Simulation summary

* trigonal CdGeN2 (cadmium germanium nitride) (P3m1, no. 156), +3% biaxial strain in the (10-10) plane: GGA-PBEsol strain energy per atom 17.23 meV per atom, direction-averaged in-plane stress σ_ip (positive for tension) 6.748 GPa
* cubic perovskite TiSnO3, on the lattice of PbTiO3: r²SCAN orientationally averaged effective hole mass (harmonic average) 0.377 m0
* Janus SnSSe (P3m1, no. 156): DFT-LDA calculated band gap 0.57 eV; vs measured: SnSSe (alloy, P-3m1): band gap 1.59 eV (nanostructure, diffuse reflectance)
* alpha-quartz silica, -3% uniaxial strain along [1-100]: GGA-PBEsol (remark: without LO-TO splitting) highest phonon wavenumber at q = 0 (without LO–TO splitting) 1139 cm⁻¹; vs measured: unstrained SiO2 (P3221): highest zone-centre phonon 1157 cm⁻¹ (1.5 K, infrared reflectivity fit)